Calculated properties

Q: What does DFT-PBEsol give for BaCaW2S6 (P4/mmm) (on the lattice of SrCaW2S6) (remark: doubtful)?
A: The density of states within about 0.2 eV of the Fermi energy is 0.319 states/eV per atom.

Q: What does DFT-PBEsol give for CoFe (Imma) (starting from the Imma phase)?
A: The total magnetic moment per atom is 2.25 μB per atom.
In experiments on CoFe (phase not stated), the saturation moment per atom is 2.4 μB (293 K).

Task: estimate the DFT (r2SCAN) result for AlBNP (P3m1).
Answer: min. optical phonon freq. at Γ (imag. as negative) 193.4 1/cm

Q: What does r2SCAN+D3(BJ) give for TiSnTaS6 (P3m1) (+2% equibiaxial strain in (0001), other strain components zero)?
A: The density of states within about 0.2 eV of the Fermi energy is 0.320 states/eV per atom, the strain-induced change in total energy is 9.308 meV/atom and the average in-plane stress (σ_xx + σ_yy)/2 (tensile > 0) is 3.617 GPa.

Task: estimate the rev-vdW-DF2 result for Sr2ZrTiO6 (I4/m) (-2.25% uniaxial strain parallel to [110]) (remark: doubtful).
Answer: hole effective mass (harmonic mean over directions) 2.043 m_e

Q: What does DFT-PBE give for NbPtSe2Te2 (P2/m) (lattice fixed to that of VPtSe2Te2)?
A: The density of states within about 0.2 eV of the Fermi energy is 0.591 states/eV per atom.

Q: What does DFT (LDA) give for Nb3ReS4Se4 (P3m1) (at 4 gigapascals)?
A: The density of states within about 0.4 eV of the Fermi energy is 0.693 states/eV per atom.

Task: estimate the DFT-PBE result for rock-salt AgF (biaxial ε_∥ = +0.75%, (001) plane).
Answer: volume per atom 15.9 Å³ per atom
In the lab, unstrained AgF (Fm-3m) shows a volume of 14.89 Å³/atom (diffraction).

Q: What does LAK give for HfTaFe4 (P6_3mc)?
A: The total magnetic moment per atom is 1.32 μB per atom.

Task: estimate the DFT (r2SCAN) result for IrSi (P2_13).
Answer: isotropic shear modulus μ (Hill approximation) 94.78 GPa, Hill Young's modulus E_H 254.6 GPa, c11 390.0 GPa, c12 210.2 GPa, c44 98.18 GPa and ν_H 0.343

Q: What does DFT-PBEsol give for Au3Cu5Sn8 (Pm) (+2% uniaxial strain parallel to [001])?
A: The distance from Au to its farthest first-shell neighbor is 2.901 Å and the mean lateral strain ε_lat is -0.514 %.

Q: What does PBE+D3(BJ) give for PtSnS2Se2 (P3m1)?
A: The formation enthalpy is -0.41 eV/atom.

Q: What does MACE-MPA-0 (machine-learned potential) give for InGaAl2O6 (Cm) (+4.5% biaxial strain in the (010) plane)?
A: The volume per atom is 11.9 Å³ per atom.

Q: What does SevenNet-0 (machine-learned potential) give for ordered Sc0.5Al0.5N (P3m1) (lattice fixed to that of InAlN2)?
A: The bulk modulus K is 126 GPa.

Q: What does DFT-PBE give for ordered Ta0.5Nb0.5N (P-3m1) (biaxial ε_∥ = -1.2%, (0001) plane)?
A: The density of states within about 0.2 eV of the Fermi energy is 0.194 states/eV per atom, the strain-induced change in total energy is 7.411 meV/atom and the average in-plane stress (σ_xx + σ_yy)/2 (tensile > 0) is -9.388 GPa.

Task: estimate the PET-OMat-S (machine-learned potential) result for Ni5Li4Ga (P4/m).
Answer: min. optical phonon freq. at Γ (imag. as negative) 81.97 1/cm

Task: estimate the PW91 result for LuNbO4 (P-4m2) (at 12 GPa) (remark: doubtful).
Answer: electron effective mass m* 0.57 m_e

Q: What does DFT-PBE give for ordered WS0.5Se1.5 (P3m1) (remark: doubtful: it includes the strain energy of another functional's geometry)?
A: The formation enthalpy is -0.60 eV/atom.

Q: What does DFT-PBE give for SrAl2HfO6 (P-3m1)?
A: The unit-cell edge length a is 3.506 Å, the lattice parameter c is 11.53 Å, the density is 5.629 g/cm^3 and the mean nearest-neighbour (NN) spacing is 1.935 Å.

Q: What does DFT-PBE give for TaMo (R-3m) (at 6 GPa)?
A: The volume per atom is 17.0 Å³ per atom.

Task: estimate the WC result for ordered HgS0.5Se0.5 (P-4m2) (+0.5% uniaxial strain parallel to [001]).
Answer: computed electronic band gap 0.00 eV

Q: What does PET-OMat-S (machine-learned potential) give for Nb4Se3 (R-3m)?
A: The volume per atom is 18.9 Å³ per atom.

Task: estimate the r2SCAN+D3(BJ) result for Ga4Al2P3As3 (P3m1).
Answer: electron effective mass m* 0.15 m_e

Task: estimate the DFT (r2SCAN) result for TiNbN2 (P-6m2) (at 4 gigapascals).
Answer: volume per atom 10.0 Å³ per atom

Task: estimate the DFT (r2SCAN) result for MnCrGaO4 (Imma).
Answer: total magnetic moment per atom 1.14 μB per atom

Task: estimate the PET-MAD-S 1.6 (machine-learned potential) result for WMoGeSi3 (Pm) (biaxial ε_∥ = +1%, (001) plane).
Answer: strain-induced change in total energy 3.695 meV/atom and average in-plane stress (σ_xx + σ_yy)/2 (tensile > 0) 4.265 GPa

Task: estimate the PET-OMat-S (machine-learned potential) result for rutile NbO2 (P4_2/mnm) (at 9 gigapascals).
Answer: volume per atom 11.8 Å³ per atom
Measurements on NbO2 (I41/a) at ambient pressure find a volume of 11.71 Å³/atom (diffraction).

Q: What does MACE-MPA-0 (machine-learned potential) give for Mg2Cd6S3Se5 (Cm) (biaxial ε_∥ = +2%, (001) plane)?
A: The volume per atom is 28.5 Å³ per atom.

Task: estimate the EAM (force field) result for FeCo2Ni (P4mm) (remark: without LO-TO splitting).
Answer: highest optical phonon frequency at Γ 312 1/cm

Task: estimate the DFT-PBE result for TaHf2C3 (Immm) (lattice fixed to that of TaTi2C3).
Answer: computed electronic band gap 0.00 eV

Task: estimate the PET-OMat-S (machine-learned potential) result for ordered W0.5Mo0.5N (P3m1) (-2.4% equibiaxial strain in (0001), other strain components zero).
Answer: strain-induced change in total energy 34.09 meV/atom and average in-plane stress (σ_xx + σ_yy)/2 (tensile > 0) -23.51 GPa

Task: estimate the SevenNet-0 (machine-learned potential) result for zinc-blende GeC (F-43m).
Answer: volume per atom 12.2 Å³ per atom